Task: estimate the HSE06@PBE result for the (11-20) surface of Pb2STe in #156 (4.3 Å thick film).
Answer: calculated minimum direct band gap 1.761 eV

Q: What does HSE06@PBE give for the (110) surface of LaOF in F-43m (10.2 Å film)?
A: The calculated minimum direct band gap is 5.294 eV.

Task: estimate the GGA-PBE result for tetragonal InLiO2.
Answer: calculated minimum direct band gap 2.645 eV

Task: estimate the HSEsol result for the indium aluminum arsenide InAlAs2 in #156.
Answer: calculated minimum direct band gap 1.261 eV

Q: What does PBE+D3(BJ) give for a 2D slab of MoTe4Br in #2 (1L)?
A: The calculated minimum direct band gap is 1.050 eV.

Q: What does HSE06@PBE give for Cd3SSe2 in Imm2?
A: The calculated minimum direct band gap is 1.488 eV.

When ZrO2 (tetragonal, P42/nmc) is measured, the smallest direct gap is 5.87 eV (film, nanostructure, 5 nm layers in Al2O3 nanolaminate, Al2O3 absorption subtracted, optical transmission and reflection).
Task: estimate the GGA-PBE result for the (1 0 0) surface of tetragonal ZrO2 (9.0 Å thick film).
Answer: calculated minimum direct band gap 2.967 eV

Task: estimate the r2SCAN+D3(BJ) result for the (11-20) surface of scandium aluminum oxide ScAlO3 in #161 (7.7 Å thick film).
Answer: calculated minimum direct band gap 4.330 eV

Task: estimate the GGA-PBEsol result for the (11-20) surface of magnesium cadmium sulfide MgCdS2 in #160 (6.1 Å thick film).
Answer: calculated minimum direct band gap 2.394 eV

Task: estimate the GGA-PBE result for the (11-20) surface of cadmium mercury sulfide CdHgS2 in #156 (4.2 Å thick film).
Answer: calculated minimum direct band gap 1.850 eV

As measured, HfSe2 (P-3m1) has a smallest direct gap of 2.02 eV (1T, reflectivity).
Q: What does HSE06@PBE give for 1T-HfSe2 in P-3m1?
A: The calculated minimum direct band gap is 2.269 eV.

Measurements on bulk ZrTiO4 (alloy, Pbcn) find a band gap of 3.65 eV (diffuse reflectance at room temperature).
Task: estimate the GGA-PBE result for the (0 0 1) surface of zirconium titanium oxide ZrTiO4 in #4 (5.1 Å thick film).
Answer: calculated minimum direct band gap 2.788 eV

In experiments on bulk GeO2 (hexagonal, quartz type, P3121), the band gap is 6.6 eV.
Task: estimate the HSE result for the (0001) surface of alpha-quartz GeO2 in #152 (5.7 Å thick film).
Answer: calculated minimum direct band gap 3.569 eV

Task: estimate the HSE06@PBE result for a 2D slab of GeC in #187 (number of layers: 3).
Answer: calculated minimum direct band gap 2.231 eV

Experiment gives GaAl3O6 (alloy, R-3c) a band gap of 7.88 eV (film, XPS energy-loss onset).
Q: What does GGA-PBEsol give for the (11-20) surface of gallium aluminum oxide GaAl3O6 in #148 (7.3 Å thick film)?
A: The calculated minimum direct band gap is 3.220 eV.

Task: estimate the HSE06@PBE result for the (100) surface of Ga2AlAs2Sb in Imm2 (4.2 Å film).
Answer: calculated minimum direct band gap 1.659 eV

Task: estimate the HSE06+D3(BJ) result for the (1 0 0) surface of AlIn2As2Sb in #44 (4.4 Å thick film).
Answer: calculated minimum direct band gap 2.058 eV

As measured, bulk HgTe (zincblende, F-43m) has a band gap of 0.0 eV (298 K, zero-gap, direct).
Task: estimate the WC result for the (10-10) surface of cinnabar HgTe (13.7 Å thick film).
Answer: calculated minimum direct band gap 0.866 eV

Task: estimate the r2SCAN+D3(BJ) result for the (100) surface of CaSrO4 in I422 (12.1 Å film).
Answer: calculated minimum direct band gap 3.009 eV

Q: What does r²SCAN give for the (11-20) surface of CdHgTe2 in P3m1 (9.2 Å film)?
A: The calculated minimum direct band gap is 1.476 eV.

Measurements on bulk HfO2 (monoclinic, P21/c) find a smallest direct gap of 5.61 eV (powder, 300 K, diffuse reflectance).
Q: What does DFT-LDA give for the (100) surface of rutile HfO2 in P42/mnm (9.6 Å film)?
A: The calculated minimum direct band gap is 4.261 eV.

Task: estimate the HSE result for the (11-20) surface of Zn2AsBr in R3m (6.1 Å film).
Answer: calculated minimum direct band gap 2.333 eV

Experimentally, Si3N4 (Fd-3m) has a band gap of 5.05 eV.
Task: estimate the PBE0@PBE result for beta-Si3N4.
Answer: calculated minimum direct band gap 6.666 eV

Q: What does HSE give for the (1 0 0) surface of PbFCl-type BaHCl (8.8 Å thick film)?
A: The calculated minimum direct band gap is 4.859 eV.